Calculated properties

α-CsCl | LDA | ⟨ε_∞⟩: 3.170 | n_∞ (orientational average): 1.780 | double refraction (n_e − n_o): 0.000 [measured: electronic permittivity 2.6 (table mostly at 300 K), refractive index 1.64 (at 589.3 nm)]
willemite-II Si3N4 (space group I-43d), at 20 GPa | GGA-PBE | minimum optical phonon frequency ω_min at the Γ point (imaginary modes negative): 270.9 cm⁻¹ | ⟨ε_∞⟩: 4.581 [measured: Si3N4 (amorphous) at ambient pressure: electronic permittivity 3.8]
t-ZrO2, +1% uniaxial strain along [110] | GLLB-SC | electron effective mass m*: 1.01 m0
CSiO4 (space group P-3m1) | GGA-PBE (remark: doubtful) | electron effective mass m*: 0.42 m0
ZrSiC2 (space group P63mc) | WC | computed lowest direct band-gap energy E_dir: 0.833 eV
L12 Pd3Fe (space group Pm-3m), +2.4% biaxial strain in the (001) plane | GGA-PBEsol | mean atomic volume: 14 Å3/atom
rock-salt LaS (space group Fm-3m) | GGA-PBE | density of electronic states g(E) within roughly 0.2 eV on either side of the Fermi level: 0.578 states/eV per atom | average band velocity magnitude at E_F: 6.896 10⁵ m/s | isotropic shear modulus μ (Hill approximation): 40.81 GPa | E_Hill: 104.9 GPa | stiffness matrix element C11: 193.3 GPa | stiffness matrix element C12: 25.01 GPa
LuSi2 (space group P6/mmm), +0.5% biaxial strain in the (0001) plane | MACE-MPA-0 (machine-learned potential) | mean atomic volume: 18 Å3/atom [measured: unstrained LuSi2 (P6/mmm): volume 16.44 Å³/atom (diffraction)]
Al2NP (space group P3m1) | GGA-PBEsol | stiffness matrix element C44: 48.96 GPa | VRH Poisson's ratio: 0.295 | Vickers hardness H_V from an empirical formula: 8.367 GPa | polycrystalline P-wave velocity: 8.328 km/s | transverse wave speed c_T in a polycrystalline solid: 4.489 km/s | Debye temperature derived from elastic moduli: 605.8 K
KSrCO3F (space group P-6m2), +1.5% uniaxial strain along [0001] | PET-MAD-S 1.6+D3(BJ) (machine-learned potential) | mean atomic volume: 16 Å3/atom [measured: unstrained KSrCO3F (P-6m2): volume 16.07 Å³/atom (293 K, diffraction)]
Mg2CdZn2O5 (space group R3m), +1.5% biaxial strain in the (10-10) plane | LDA | electron effective mass m*: 0.17 m0
La3Ti2N3O4 (space group I-4m2) | LAK | harmonic average of the effective mass of holes over crystal directions: 0.635 m0
W2TaS5Se, sheet | r²SCAN+rVV10 | density of electronic states g(E) within roughly 0.2 eV on either side of the Fermi level: 0.306 states/eV per atom
Sr2HfRuO6 (space group P4/mbm), -2% biaxial strain in the (001) plane | LDA | density of electronic states g(E) within roughly 0.4 eV on either side of the Fermi level: 0.327 states/eV per atom | strain energy E_s: 13.04 meV atom⁻¹ | average of the two in-plane principal stresses (tension taken as positive): -8.693 GPa
ZnSe (space group P63/mmc) | PET-OMat-S (machine-learned potential) (remark: doubtful: it includes the strain energy of another functional's geometry) | energy difference ΔE with respect to the zincblende phase: 326.3 meV atom⁻¹
Mo3Ti (space group Pm-3n) | PET-OMat-S (machine-learned potential) | minimum optical phonon frequency ω_min at the Γ point (imaginary modes negative): 118.7 cm⁻¹
WTi3Si4 (space group Pmm2) | optB88-vdW | computed bandgap: 0.0 eV
spinel MgNi2O4 | MACE-MPA-0 (machine-learned potential) (remark: without LO-TO splitting) | maximum zone-center phonon frequency (no LO-TO splitting): 558 cm⁻¹
Al2AsSb (space group R3m), at 2 GPa | GGA-PBEsol | mean atomic volume: 25 Å3/atom
W2MoS9 (space group Cmmm), at 1.5 GPa | GGA-PBE | length of lattice vector a: 9.047 Å | unit cell dimension b: 15.66 Å | c-axis lattice parameter: 4.648 Å | crystal density: 3.792 g/cm^3 | avg. NN distance r_NN: 2.330 Å | minimum first-shell distance around S: 2.324 Å
Ga4Al4P7As (space group P3m1), +1% uniaxial strain along [0001] | GLLB-SC | electron effective mass m*: 0.33 m0
Fe3CoMn3 (space group Cm) | MACE-MPA-0 (machine-learned potential) | mean atomic volume: 11 Å3/atom
V3Co2NiSi3 (space group P3m1), +0.8% uniaxial strain along [1-100] | MACE-MPA-0 (machine-learned potential) | strain energy E_s: 0.342 meV atom⁻¹ | tension-positive uniaxial stress: 0.999 GPa
YSbTe4 (space group P-6m2), at 1.5 GPa | rev-vdW-DF2 | density of electronic states g(E) within roughly 0.2 eV on either side of the Fermi level: 0.570 states/eV per atom